Benchmark for KCe(SO4)2·H2O (P21/c)

Volume
- calculated, r2SCAN+U: 13.12 Å³/atom
- expt.: 13.23 Å³/atom (293 K, diffraction)